Computed values

r²SCAN+rVV10 gives trigonal Nb₃TeI₄Cl₃ (P3m1) a bulk modulus of 24 GPa. HSE06 gives orthorhombic Ag₃SBr (Cmcm) a calculated electronic band gap of 1.36 eV. In experiments on Ag3SBr (cubic anti-perovskite, Pm-3m), the band gap is 0.97 eV (film, photothermal deflection spectroscopy). r2SCAN predicts that Sc6RuTe2 (P-62m) has a zz component of the Ru electric-field-gradient tensor in its principal axis system of 11.2 ×10²¹ V/m², an asymmetry parameter η of the Ru EFG tensor of 0.00, a magnitude of the Ru quadrupole coupling constant of 125 MHz, a Ru NQR frequency ν_NQR (highest line) of 37.5 MHz, a zz component of the Te electric-field-gradient tensor in its principal axis system of -8.08 ×10²¹ V/m² and an asymmetry parameter η of the Te EFG tensor of 0.00. r²SCAN + spin-orbit coupling predicts that rhombohedral rubidium copper phosphide Rb₅CuP₂ (R-3m) has a magnitude of the valence-band spin splitting of 0.00 meV, a valence-band linear Rashba/Dresselhaus spin-splitting coefficient of 0.00 eV Å, a magnitude of the conduction-band spin splitting of 0.00 meV and a conduction-band spin-splitting coefficient α of 0.00 eV Å. r2SCAN gives tetragonal rubidium sodium holmium fluoride Rb₂NaHoF₆ (I4/m) a ΔE(VB1–VB2) of 0.00 eV. r2SCAN gives Ag3Sc3TiS8 (R-3m) a bulk modulus of 68 GPa. r2SCAN gives orthorhombic yttrium tin nitride Y₃SnN (Cmcm) a Fermi-level DOS projected onto Y 4d orbitals (per eV per Y atom) of 0.77, a Fermi-level DOS projected onto Sn 5s orbitals (per eV per Sn atom) of 0.014, a Fermi-level DOS projected onto Sn 5p orbitals (per eV per Sn atom) of 0.17 and a Fermi-level DOS projected onto N 2p orbitals (per eV per N atom) of 0.046. r²SCAN+rVV10 predicts that rhombohedral rubidium cadmium chloride Rb₄CdCl₆ (R-3c) has a first-neighbor distance r(Cd–Cl) of 2.66 Å and a first-neighbor distance r(Rb–Cl) of 3.19 Å.